Calculated properties

| compound | space group | system | theory | remark | result | experiment |
|---|---|---|---|---|---|---|
| RbCdScN2 | P-4m2, no. 115 | constrained to the RbMgScN2 lattice | PBE | without LO-TO splitting | highest phonon wavenumber at q = 0 (without LO–TO splitting) 521 cm^-1 | - |
| MnNi4Co5 | P3m1, no. 156 | - | PBEsol | - | cell length a 2.451 Å; c lattice constant 19.86 Å; theoretical density 9.396 g/cm3; average distance from each atom to its closest neighbor 2.423 Å; shortest bond length from Co to its first coordination sphere 2.369 Å; first-shell Co bond distance (max.) 2.462 Å | - |
| Sn7ZnO8 | Cm | -1% uniaxial strain along [100] | rev-vdW-DF2 | - | calculated E_g (direct) 0.559 eV | - |
| CsO3Br | R3m | - | PBEsol | - | lowest zone-center optical phonon frequency (negative if imaginary) 70.34 cm^-1 | - |
| TiO2 | P3221, no. 154 | - | SevenNet-0 (machine-learned potential) | - | formation energy -3.05 eV/atom | TiO2 (tetragonal): formation enthalpy -945.4 kJ/mol (298 K) |
| InBiSeTe2 | R3m | - | MACE-MPA-0 (machine-learned potential) | doubtful: it includes the strain energy of another functional's geometry | formation energy -0.33 eV/atom | - |
| PbSn | I-4m2, no. 119 | at a pressure of 4 GPa | r2SCAN | - | electronic density of states near the Fermi level (within about 0.2 eV) 0.480 states/eV per atom; mean magnitude of the group velocity on the Fermi surface 13.08 10⁵ m/s | - |
| Ru3Ir2Co | P-3m1, no. 164 | - | PBEsol | - | formation energy 0.08 eV/atom | - |
| Au2PbBi2 | Cmcm, no. 63 | constrained to the Au2PbSb2 lattice | PBE | - | electronic density of states near the Fermi level (within about 0.2 eV) 0.520 states/eV per atom | - |
| monoclinic ZrO2 | - | - | GW (G0W0@PBE) | - | calculated E_g (direct) 5.202 eV | smallest direct gap 5.3 eV (monoclinic, electron energy loss spectroscopy) |
| SnGeSeTe | R3m, no. 160 | biaxial ε_∥ = -0.5%, (11-20) plane | PBE | - | V/N 27.9 Å^3/atom | - |
| Pd | - | - | SevenNet-0 (machine-learned potential) | - | Hill shear modulus 44.52 GPa; Hill-averaged Young's modulus 122.5 GPa; stiffness matrix element C11 192.3 GPa; stiffness matrix element C12 150.1 GPa; stiffness matrix element C44 72.93 GPa | shear modulus 46.15 GPa (cubic, 298 K), Young's modulus 121 GPa (isotropic mean value), C11 227.1 GPa (cubic, single crystal), C12 176.1 GPa (fcc, 0 K), C44 72 GPa (fcc, 300 K) |
| Pb4SSe2Te | Pmm2, no. 25 | biaxial ε_∥ = -4.5%, (001) plane | rev-vdW-DF2 | doubtful | hole effective mass m_h* harmonically averaged over directions 0.185 m₀ | - |
| Ru2Cl3Br3 | Amm2 | +1.6% biaxial strain in the (001) plane | rVV10 | - | V/N 25.1 Å^3/atom | - |
| ScInN2 | P4/mmm, no. 123 | - | PBEsol | - | bulk modulus B 194 GPa | - |
| Suzuki phase Na6MnCl8 | - | - | PBE+U | - | net magnetization 0.33 μB per atom | - |
| rhombohedral Sb | R-3m, no. 166 | biaxial ε_∥ = -1%, (0001) plane | MACE-MPA-0 (machine-learned potential) | - | lowest zone-center optical phonon frequency (negative if imaginary) 127.5 cm^-1 | - |
| Mn5FeSn2 | Amm2 | +2% uniaxial strain along [010] | PBEsol | - | net magnetization 1.21 μB per atom | - |
| MgInAlO4 | R3m, no. 160 | at a pressure of 3 GPa | PBEsol | doubtful: the cell isn't fully relaxed | V/N 11.2 Å^3/atom | - |
| YSc2Ga2N5 | R3m | - | HSEsol | - | calculated band gap 1.86 eV | - |
| Nb3Te4 | P63/m, no. 176 | -1% strain applied along the [1-100] axis | r2SCAN | - | V/N 26.3 Å^3/atom | unstrained Nb3Te4 (P63/m): volume 25.69 Å³/atom (diffraction) |
| ScTaO4 | I-4m2, no. 119 | -1.5% strain applied along the [100] axis | AM05 | - | hole effective mass m_h* harmonically averaged over directions 1.829 m₀; strain-induced change in total energy 2.883 meV per atom; longitudinal stress in uniaxial tension (+) or compression (−) -4.644 GPa | - |
| CaGa2As2 | R-3m, no. 166 | +2% axial strain along [11-20] at fixed cross-section | PBE | - | average distance from each atom to its closest neighbor 2.619 Å; shortest bond length from As to its first coordination sphere 2.554 Å; first-shell As bond distance (max.) 2.579 Å | - |
| VS2 | - | sheet, constrained to the NbS2 lattice | PBE | - | average distance from each atom to its closest neighbor 2.416 Å; thickness between the outermost atoms 2.905 Å; average distance from the V site to its 6 nearest neighbors 2.416 Å | - |